Task: estimate the HSE03 result for Ge2Sc2Te5 in P-3m1 (on the lattice of Ge2Ga2Te5).
Answer: calculated E_g (direct) 0.747 eV

Q: What does GW (G0W0 from PBE) give for aluminum telluride (Al2Te3) in R3?
A: The calculated E_g (direct) is 1.707 eV.
Experiment gives Al2Te3 (wurtzite, P63mc) an optical gap of 2.2 eV (300 K).

Task: estimate the HSE03 result for Al2B3N3P2 in Cm (at 5 GPa).
Answer: calculated E_g (direct) 2.140 eV

Q: What does HSE06@PBE give for CaCd2As2 in P-3m1 (-1.5% biaxial strain in the (0001) plane)?
A: The calculated E_g (direct) is 0.851 eV.

Q: What does HSE06@PBE give for CdGa2Se4 in I-4 (on the lattice of CdGa2S4)?
A: The calculated E_g (direct) is 2.450 eV.
Experiment gives unstrained CdGa2Se4 (I-4) a smallest direct gap of 2.41 eV (optical absorption).

Q: What does optB88-vdW give for ScSbTe3 in P3m1?
A: The calculated E_g (direct) is 0.933 eV.

Task: estimate the HSE06@PBE result for w-boron nitride in P6_3mc (+1.5% uniaxial strain along [0001]).
Answer: calculated E_g (direct) 9.885 eV
When BN (hexagonal (layered), P63/mmc) is measured, the smallest direct gap is 6.42 eV (film, 300 K, photocurrent excitation spectroscopy).

Task: estimate the PBE0@PBE result for LiGaSn2As4 in I-4 (at 3 GPa).
Answer: calculated E_g (direct) 1.586 eV

Task: estimate the r2SCAN result for Zn4HfSnO8 in P2/m.
Answer: calculated E_g (direct) 2.299 eV

Task: estimate the B3LYP result for TiPb2S6 in P-3m1 (remark: doubtful: the step to a band edge, which was taken from another method's bands, may not hold here).
Answer: calculated E_g (direct) 1.448 eV

Q: What does HSE06@PBE give for sodium bismuth sulfide (NaBiS2) in I4_1/amd (+3% biaxial strain in the (001) plane)?
A: The calculated E_g (direct) is 1.402 eV.
As measured, NaBiS2 (alloy, Fm-3m) has a band gap of 1.4 eV (nanostructure, optical absorption).

Task: estimate the SCAN result for aluminum niobate (AlNbO4) in P-4m2.
Answer: calculated E_g (direct) 2.603 eV